vdW-DF2 gives siderite (iron(II) carbonate) [R$\bar{3}$c] a length of lattice vector a of 4.788 angstrom and a cell length c of 15.684 angstrom. Experimentally, it has a = 4.689, c = 15.373 Å (siderite, calcite type).
optB86b-vdW gives Pt$_2$Al$_3$ [P$\bar{3}$m1] a length of lattice vector a of 4.218 angstrom and a cell length c of 5.222 angstrom. When Pt2Al3 (P-3m1) is measured, a = 4.208, c = 5.172 Å (Ni2Al3 type).
DFT-PBEsol predicts that Heusler Ni$_2$TiGa has a length of lattice vector a of 5.811 angstrom. In the lab, it shows a = 5.88 Å (diffraction).
r2SCAN0 gives 1T-iron diiodide a length of lattice vector a of 4.084 angstrom and a cell length c of 7.080 angstrom. In experiments on FeI2 (P-3m1), a = 4.04, c = 6.75 Å (CdI2 type).
DFT-r2SCAN gives ICl (iodine(I) chloride) [P2$_1$/c] a length of lattice vector a of 12.490 angstrom, a unit-cell parameter b of 4.439 angstrom, a cell length c of 11.850 angstrom and a ∠(a, c) of 114.63 degrees.
DFT-HSE06 gives Li2MoO3(TeO3) [P21/c] a length of lattice vector a of 5.368 angstrom, a unit-cell parameter b of 13.175 angstrom, a cell length c of 8.433 angstrom and a ∠(a, c) of 124.58 degrees.
r2SCANh gives cadmium thiogallate (CdGa$_2$S$_4$) a length of lattice vector a of 5.594 angstrom and a cell length c of 10.194 angstrom. In the lab, CdGa2S4 (I-4) shows a = 5.577, c = 10.08 Å (thiogallate).
HSE06+D3 gives α-indium monochloride [P2$_1$3] a length of lattice vector a of 12.128 angstrom. In experiments on it, a = 12.368 Å (diffraction).
DFT (LDA) predicts that double perovskite Ba2MgWO6 [Fm-3m] has a length of lattice vector a of 7.987 angstrom. In experiments on Ba2MgWO6 (Fm-3m), a = 8.098 Å.
BEEF-vdW predicts that Cu4O3 [I41/amd] has a length of lattice vector a of 5.983 angstrom and a cell length c of 9.943 angstrom. When Cu4O3 (I41/amd) is measured, a = 5.837, c = 9.932 Å.
r2SCANh gives B1 yttrium monoantimonide a length of lattice vector a of 6.209 angstrom. As measured, it has a = 6.163 Å (rock salt, powder XRD refinement).
PBE+D3 gives CdSb (cadmium monoantimonide) [Pbca] a length of lattice vector a of 6.471 angstrom, a unit-cell parameter b of 8.291 angstrom and a cell length c of 8.545 angstrom. Experimentally, it has a = 6.471, b = 8.253, c = 8.526 Å (quoted from Almin, on the paper's own axes).
DFT-PBE gives antifluorite Li2Se [Fm-3m] a length of lattice vector a of 6.008 angstrom. Measurements on Li2Se (Fm-3m) find a = 6.01 Å (cF12).
rVV10 gives K$_2$Mg(CO$_3$)$_2$ (dipotassium magnesium dicarbonate) [R$\bar{3}$m] a length of lattice vector a of 5.185 angstrom and a cell length c of 17.160 angstrom. As measured, it has a = 5.155, c = 17.31 Å (298 K, synchrotron powder XRD).
PBE+D3 predicts that pyrochlore ytterbium dititanate has a length of lattice vector a of 10.050 angstrom. Experiment gives it a = 10.03 Å (cubic pyrochlore, 300 K, powder X-ray diffraction).
revPBE predicts that low-temperature germanium disulphide [Fdd2] (remark: it relaxed far from the starting structure) has a length of lattice vector a of 11.033 angstrom, a unit-cell parameter b of 23.381 angstrom and a cell length c of 8.820 angstrom. Experimentally, GeS2 (Fdd2) has a = 11.66, b = 22.34, c = 6.86 Å (diffraction, on the paper's own axes).